Compound	Symmetry	System	Functional	Remark	Result	experiment
orthorhombic CdHg3S2TeSe	Imm2	Imm2 order with 50% unlike pairs	sX-LDA	doubtful: it includes the strain energy of another functional's geometry	ΔE relative to the Amm2 configuration -6.902 meV atom⁻¹	-
orthorhombic LaBiIn2O6	Pmn21	-	PBEsol	-	computed direct band gap 2.786 eV	-
TaNb2AsO10	Cm	at 8 GPa	PBEsol	-	harmonic mean of the directional hole effective masses 1.743 m_e	-
monoclinic HfVSe3Te	Pm	-	r2SCAN+rVV10	-	ΔHf -1.05 eV/atom	-
orthorhombic PdFeOTe	Pmmn	spins up-up-down-down	HSE06	-	largest local magnetic moment (spin contribution) 3.723 μ_B	-
La2GaTe	Cmcm	-	HSE06	-	elastic Debye temperature θD 238.6 K	-
monoclinic TiPtSn2S8	P2/m	-	r2SCAN+D3(BJ)	-	ΔHf -0.76 eV/atom	-
trigonal Ca3Mg2Cu2P4	P-3m1	-	PBEsol	-	min. optical phonon freq. at Γ (imag. as negative) 73.34 1/cm; strong optical absorption onset E_onset at 10 μm⁻¹ 1.901 eV; reflectance at 589 nm 46.10 %; n(589 nm) 4.901; extinction coefficient k at 589 nm 1.245; n(193 nm) 1.478	-
orthorhombic copper(I) dicyanamide (CuC2N3)	Cmcm	+1% uniaxial strain along [001]	rev-vdW-DF2	-	computed direct band gap 2.283 eV	-
hexagonal MgMoN2	P-6m2	-	HSE12	-	computed E_gap 0.00 eV	-
CoPt4Cu3	P3m1	-	PBEsol	-	atomic volume 13.4 A^3/atom	-
KBa2PtO6	P4/mmm	-	SevenNet-0 (machine-learned potential)	-	atomic volume 16.0 A^3/atom	-
orthorhombic PtCo4Ni3	Pmm2	-2% biaxial strain in the (010) plane	HSE06	-	computed E_gap 0.00 eV	-
C12H8Br2AuN4	P-1	at 10 GPa	r2SCAN+D3(BJ)	-	atomic volume 9.3 A^3/atom	-
orthorhombic Cd3SnSe3Te	Amm2	-	PBEsol	-	atomic volume 24.4 A^3/atom	-
hexagonal BaCuSb	P63/mmc	-	HSE06	-	computed E_gap 0.20 eV	-
trigonal BaAl2Mn2O8	P-3	-	HSE06	-	largest local magnetic moment (spin contribution) 2.736 μ_B	-
trigonal NbSn4S8Se2	P3m1	-	BEEF-vdW	-	D(E) averaged from about 0.4 eV below to about 0.4 eV above EF 0.168 states/eV per atom	-
triclinic C14H12N2S4	P-1	-	rVV10	doubtful	electron band mass 1.33 m_e	-
SrPdSb	P63/mmc	-	r2SCAN	-	cell parameter a 4.538 angstrom; c 9.210 angstrom; mass density 6.386 g/cm3; ⟨dNN⟩ 2.909 angstrom	-
Mg2Sc3MnS8	R-3m	at 2 GPa	PBEsol	-	D(E) averaged from about 0.4 eV below to about 0.4 eV above EF 0.168 states/eV per atom; spin polarization around the Fermi energy 66.34 %; largest local magnetic moment (spin contribution) 3.571 μ_B	-
cubic BeZn3Se4	P-43m	+1.5% uniaxial strain along [001]	MS-B86bl	-	atomic volume 21.7 A^3/atom	-
triclinic C28H26N4S4	P-1	at 3 GPa	HSE06+D3(BJ)	doubtful: the cell isn't fully relaxed	atomic volume 8.7 A^3/atom	C28H26N4S4 (P-1) at ambient pressure: volume = 10.55 Å³/atom (133 K, diffraction)
tetragonal La2MnPd3P4	P-4m2	-	SevenNet-0 (machine-learned potential)	not the ground state	ΔHf -0.94 eV/atom	-
triclinic C8H10FNO	P-1	-	GW (G0W0 from r2SCAN)	-	computed E_gap 5.67 eV	-
tetragonal HfPtMn	I4mm	-	PBEsol+DMFT	-	computed E_gap 0.00 eV	-
cubic BaCaSnBiO6	F-43m	-	PBEsol	-	D(E) averaged from about 0.2 eV below to about 0.2 eV above EF 0.108 states/eV per atom	-
Cs4BiAsO5	Cm	-	mBJ	-	strong optical absorption onset E_onset at 10 μm⁻¹ 3.684 eV; reflectance at 589 nm 8.173 %; n(589 nm) 1.801; extinction coefficient k at 589 nm 0.000; n(193 nm) 1.895; extinction coefficient k at 193 nm 0.481	-
orthorhombic TiMoIr2Co4	Cmmm	-	BEEF-vdW	-	D(E) averaged from about 0.2 eV below to about 0.2 eV above EF 0.750 states/eV per atom	-
alpha-molybdenum trioxide	Pnma	-	LDA	-	harmonic mean of the directional hole effective masses 1.620 m_e	-
BaNbP2O8	P-3m1	+3.38% shear strain between [0001] and [1-100]	PBEsol+DMFT	-	largest persistent d-electron local moment in the paramagnet 0.889 μ_B; maximum equal-time d-shell moment 1.490 μ_B	-
Cr3NbHf2N6	P3m1	at 7.5 GPa	rMGGAC	-	D(E) averaged from about 0.4 eV below to about 0.4 eV above EF 0.218 states/eV per atom; spin polarization around the Fermi energy -28.53 %; largest local magnetic moment (spin contribution) 2.590 μ_B	-